Computed values

- Cr1 O6 Ru1 Tc1 in #146: r2SCAN+U mass density 5.75 g/cm³, energy relative to competing phases 126 meV per atom
- Cu1 O3 Ru1 in #47: r2SCAN enthalpy of formation -0.8 eV per atom
- Ca2 Ge5 La3 in #14: r2SCAN mass density 5.37 g/cm³, energy relative to competing phases 95 meV per atom, E_coh 4.33 eV per atom
- YZnGaO4 in Pnma: r2SCAN magnetic moment per atom 0.0 μB per atom
- Co7 Ge3(10-1) surface in #12: r2SCAN surface energy σ 1.6 J m⁻²
- Au3 Na1 Sn4(11-20) surface in #186: r2SCAN workfunction 4.0 eV
- LiFeP2O7 (lithium iron(III) pyrophosphate) in #1: r2SCAN+U enthalpy of formation -2.2 eV per atom
- Mg3 S2 Te1 in #36: HSE06 theoretical Eg^dir 3.76 eV, theoretical Eg^SOC 3.63 eV
- LiNiO2 (lithium nickel oxide) in #88: r2SCAN+U mass density 4.84 g/cm³, energy relative to competing phases 4 meV per atom [measured: LiNiO2 (layered, R-3m): density = 4.7 g/cm³]
- LaAu3C3 in R-3m: r2SCAN mean atomic volume 17 Å^3/atom
- Al2 Co2 S5 in #6: r2SCAN+rVV10 theoretical band gap Eg 0.4 eV
- K2MnO4 in Pnma, j: 0.2, double counting: following, bands: pbesol, kelvin: 600: PBEsol+DMFT at 600 K with J = 0.2 eV, paramagnetic band gap of the paramagnetic state from DMFT 0.0 eV, largest long-lived local moment along one axis in paramagnetic DMFT 0.67 μ_B, maximum DMFT instantaneous local moment √⟨m_z²⟩ 1.69 μ_B
- C1 N4 Ti2 in #164: r2SCAN+rVV10 enthalpy of formation -1.1 eV per atom
- Fe7Al8 in P4/mmm: PBEsol mean atomic volume 12 Å^3/atom
- C2 Er2 Lu1 in #164: r2SCAN (remark: 4f moments left out; the magnetic order is undecided) maximum on-site magnetic moment 0.06 μ_B, saturation magnetisation μ_0M_s 0.08 T, absolute DOS spin polarization at EF 10 %
- Co1 Mo1 P5 Pd3 in #1: r2SCAN+rVV10 mean atomic volume 15 Å^3/atom
- F1 O3 Sn1 V1 in #4: r2SCAN+rVV10 mass density 5.73 g/cm³, energy relative to competing phases 15 meV per atom, E_coh 5.44 eV per atom, total DOS at the Fermi energy 0.04 per eV per atom
- Hf2Ti3Co2Pd13 in P4/mmm: r2SCAN K0 195 GPa
- Ni2MnFeH2Te2O12 in P21: r2SCAN+U mass density 5.72 g/cm³, energy relative to competing phases 37 meV per atom
- SrMg4O5 in P21/m: r2SCAN enthalpy of formation -2.9 eV per atom
- As5 Cd1 Cu1 Si3 in #1, spin-unpolarized: r2SCAN+rVV10 mean atomic volume 22 Å^3/atom
- Ag1 Al1 I4(001) surface in #82: r2SCAN surface energy σ 0.1 J m⁻²
- Cu1 N1 O6 W1 in #189: r2SCAN+rVV10 mean atomic volume 12 Å^3/atom
- Co1 Si2 Y1 in #11: r2SCAN mean atomic volume 16 Å^3/atom
- Cs2SiF6 in Fm-3m, (111) surface: r2SCAN ionization energy 7.8 eV
- Cr2N (dichromium nitride) in #162: r2SCAN enthalpy of formation -0.4 eV per atom [measured: formation enthalpy = -0.4336 eV/atom (hexagonal, 298 K)]
- AgInS2 (silver indium sulfide) in #166: r2SCAN, at 300 K with vibrations vibrationally corrected r²SCAN volume at 300 K 20.35 Å^3/atom [measured: volume = 19.76 Å³/atom (diffraction)]
- La2 O6 Pd1 Si1 in #14: r2SCAN theoretical Eg^dir 2.32 eV
- La2 Mg1 Ni1 O5 in #62: r2SCAN+U maximum on-site magnetic moment 1.62 μ_B, saturation magnetisation μ_0M_s 0.00 T, energy gain of the FM state over the most stable alternative spin configuration -112 meV per magnetic atom
- Bi1 Ni2 O6 Ti1 in #60: r2SCAN+U+rVV10 mass density 7.12 g/cm³, energy relative to competing phases 90 meV per atom
- RbCrV2O7 in P2/c: r2SCAN+U mean atomic volume 13 Å^3/atom
- Al2 F8 Sr1 in #65: r2SCAN+rVV10 magnetic moment per atom 0.0 μB per atom